First-principles data

With EAM (force field), we obtain for Ta3Ni (Cmmm) (at 8 GPa) a volume of 15.2 Å³ per atom.
Calculations on Ba4CoAu (C2/m) with DFT (LDA) yield a volume of 37.6 Å³ per atom.
Calculations on PtPd2Au (P4/mmm) (+2% biaxial strain in the (001) plane) with rMS-RPBEl yield a volume of 15.5 Å³ per atom.
Calculations on Zr₂CoNiSi₂ (C2/m) (uniaxial strain ∥ [100]: +1.5%) with PET-OMat-S (machine-learned potential) yield a volume of 15.0 Å³ per atom.
Calculations on Hf₂Ti₂S₅Se₃ (Pm) with HSE06+D3 yield a volume of 22.2 Å³ per atom.
With DFT-r2SCAN, we obtain for ScPt₃Ge (P4mm) a volume of 18.1 Å³ per atom.
Calculations on Ni₃CuInBi (P3m1) with PET-OMat-S (machine-learned potential) yield a volume of 15.1 Å³ per atom.
When unstrained BaCu2O2 (I41/amd) is measured, the volume is 16.48 Å³/atom (diffraction). Calculations on BaCu₂O₂ (I4₁/amd) (+1.5% equibiaxial strain in (110)) with DFT-HSE06 yield a volume of 16.8 Å³ per atom.
Calculations on LiCd2GaS4 (I-4) (+4.5% biaxial strain in the (001) plane) with CHGNet 0.3.0 (machine-learned potential) yield a volume of 23.6 Å³ per atom.
With PET-MAD-S 1.6 (machine-learned potential), we obtain for SrAu2GeO4 (I222) (-2% uniaxial strain along [010]) a volume of 16.6 Å³ per atom.
With GFN1-xTB (tight binding), we obtain for In₄N₃P (Cm) (+2.4% equibiaxial strain in (001)) a volume of 20.1 Å³ per atom.
With DFT-PBEsol, we obtain for Pd₅PbAs (P4/mmm) (-1.6% equibiaxial strain in (001)) a volume of 16.2 Å³ per atom.
With DFT-r2SCAN, we obtain for NiIrCu6 (P4/mmm) a volume of 11.8 Å³ per atom.
Measurements on C14H14N4O4 (P-1) at ambient pressure find a volume of 9.93 Å³/atom (298 K, diffraction). Calculations on C₁₄H₁₄N₄O₄ (P1̄) (pressurized to 0.5 GPa) with rVV10 yield a volume of 8.9 Å³ per atom.
With DFT-PBEsol, we obtain for Y₅AsSe₄ (Immm) a volume of 23.2 Å³ per atom.
Calculations on SnSi₂ (Imma) with optB86b-vdW yield a volume of 20.2 Å³ per atom.
Calculations on ZrTa₃Si₂ (Fmm2) with DFT-r2SCAN yield a volume of 16.7 Å³ per atom.
With BEEF-vdW, we obtain for Sc₂Se₃ (Fddd) (uniaxial strain ∥ [001]: +1.5%) a volume of 25.0 Å³ per atom.
In the lab, Ag3P11 (Cm) shows a volume of 20.31 Å³/atom (diffraction). With DFT-PBEsol, we obtain for Ag₃P₁₁ (Cm) a volume of 19.8 Å³ per atom.
Calculations on Ti₄In₂Sn₅Ge (Cm) with DFT-r2SCAN yield a volume of 20.4 Å³ per atom.
Calculations on TbAuCu₄ (F4̄3m) with DFT-r2SCAN yield a volume of 14.7 Å³ per atom.
With MACE-MPA-0 (machine-learned potential), we obtain for CuSnZn2O4 (Pmm2) a volume of 14.6 Å³ per atom.
In the lab, AgInTe2 (I-42d) shows a volume of 33.02 Å³/atom (diffraction). Calculations on AgInTe₂ (Pca2₁) with DFT-r2SCAN yield a volume of 34.4 Å³ per atom.
With vdW-DF, we obtain for Au₂HgGeS₄ (I4̄2m) a volume of 25.1 Å³ per atom.